First-principles data

1. VF2Cl [P4/mmm], +1.5% biaxial strain in the (110) plane, other dimensions held: PET-OMat-S (machine-learned potential) energy relative to the unstrained cell 4.203 meV/atom, mean in-plane stress, positive in tension 2.357 GPa
2. CrI2 [P21], +4.5% biaxial strain in the (010) plane: r²SCAN+D3(BJ) longest distance from I to its first shell of neighbours 2.785 Å, strain normal to the (010) plane -2.801 %
3. YCd4BiO4 [P4/mmm]: DFT (r2SCAN) bulk modulus 83 GPa
4. cubic GeC₇ [P4̄3m]: LAK volume 7.3 Å³ per atom
5. rutile ZnF2 [P42/mnm]: PBE+U lowest optical phonon at the zone centre (negative if imaginary) 75.14 cm⁻¹, mean electronic relative permittivity 2.437, long-wavelength refractive index (mean over directions) 1.561, birefringence (extraordinary less ordinary index) 0.032 [experimental value: refractive index = 1.497 (rutile, single crystal)]
6. Ba2ZrTiO6 [P4mm]: DFT (PBE) volume 14.2 Å³ per atom
7. rhombohedral AlZnScO₄ [R3m], under biaxial strain of +1.5% in the (0001) plane, other dimensions fixed: DFT (PBE) mean electron mass 0.40 electron masses
8. FeNbSe4 [P-6m2], -1.2% biaxial strain in the (0001) plane: rev-vdW-DF2 volume 19.9 Å³ per atom
9. monoclinic TiHf₂S₆ [C2/m]: rev-vdW-DF2 energy of formation -1.63 eV per atom
10. Hf3ZrO8 [P-4m2]: MACE-MPA-0 (machine-learned potential) volume 11.4 Å³ per atom
11. BiSbTe₃, nanosheet, isotropic in-plane strain of +0.5%: DFT (PBEsol) electron affinity 4.49 eV
12. monoclinic ZrMg₄SiO₈ [C2/m]: MACE-MPA-0 (machine-learned potential) bulk modulus 143 GPa
13. trigonal GeSi₁₄C [P3m1], under uniaxial strain of +1.6% in the [112̄0] direction, other dimensions fixed: DFT (PBE) density of states within about 0.4 eV of the Fermi level 0.068 states/eV per atom
14. rhombohedral AlCoAg [R3m]: SevenNet-l3i5 (machine-learned potential) energy of formation 0.06 eV per atom
15. monoclinic SnCl₄ [P2/c], under biaxial strain of +2.4% in the (001) plane, other dimensions fixed: HSE06@PBE calculated smallest direct gap 3.791 eV
16. tetragonal Al₂YLuO₆ [P4/mmm], 16 GPa: DFT (PBEsol) lattice constant a 3.580 Å, lattice constant c 7.160 Å, density 7.487 g/cm³, mean distance to the nearest neighbour 1.935 Å, shortest distance from O to its first shell of neighbours 1.779 Å, longest distance from O to its first shell of neighbours 1.801 Å
17. orthorhombic SnVS₄ [Cmmm], 1.5 GPa: MS2 net moment 0.18 μB per atom
18. RhAl [P-6m2]: DFT (PBE) density 7.519 g/cm³, mean distance to the nearest neighbour 2.554 Å, lattice constant a 2.950 Å, lattice constant c 3.805 Å, mean distance from the Rh site to its 12 nearest neighbours 2.752 Å [experimental value: RhAl (Pm-3m): density = 8.1 g/cm³ (X-ray)]
19. monoclinic La₂OSe₂ [P2₁/c], +1.6% (001) biaxial strain: DFT (PBEsol) calculated smallest direct gap 1.985 eV
20. oP10-CrB₄: MACE-MPA-0 (machine-learned potential) energy of formation -0.32 eV per atom
21. tetragonal WZrYbO₆ [P4mm]: DFT (PBEsol) (remark: doubtful) density of states within about 0.2 eV of the Fermi level 0.684 states/eV per atom
22. trigonal Zn₅CdO₆ [P3m1], -1.5% (0001) biaxial strain: DFT (PBE) energy relative to the unstrained cell 3.511 meV/atom, mean in-plane stress, positive in tension -2.844 GPa
23. Mn6AuGaC2 [P4/mmm], +1% biaxial strain in the (100) plane: PW91 (remark: doubtful: it includes the strain energy of another functional's geometry) energy relative to the unstrained cell 1.218 meV/atom
24. SrMgGe [F-43m], on the lattice of CaMgGe: DFT (PBE) mean electron mass 0.44 electron masses
25. Ti8BiO7 [Cmmm], +1.2% biaxial strain in the (001) plane: DFT (PBE) longest distance from Ti to its first shell of neighbours 2.095 Å, strain normal to the (001) plane -0.782 %
26. rhombohedral NbTaC₂ [R3̄m], -1.5% (0001) biaxial strain: DFT-LDA volume 10.6 Å³ per atom
27. tetragonal MoW₇ [P4̄m2], ε_[110] = +1.5%, uniaxial: TPSS density of states within about 0.2 eV of the Fermi level 0.340 states/eV per atom
28. monoclinic Sn₃PtS₅Se₃ [Pm]: optB88-vdW energy of formation -0.43 eV per atom
29. HfNbCN [P4/mmm]: DFT (PBE) energy of formation -1.14 eV per atom
30. BaMnPbBi [Imm2], +1.2% uniaxial strain along [001]: DFT (PBEsol) calculated band gap 0.00 eV
31. rhombohedral AlScMgO₄ [R3m], 8 GPa: DFT (PBEsol) (remark: without LO-TO splitting) top optical phonon 761 cm⁻¹ [experimental value: AlScMgO4 (alloy, R-3m) at ambient pressure: highest zone-centre phonon = 840 cm⁻¹ (polarised Raman scattering)]
32. cubic BN [F4̄3m]: AM05 volume 5.9 Å³ per atom [experimental value: volume = 5.91 Å³/atom (diffraction)]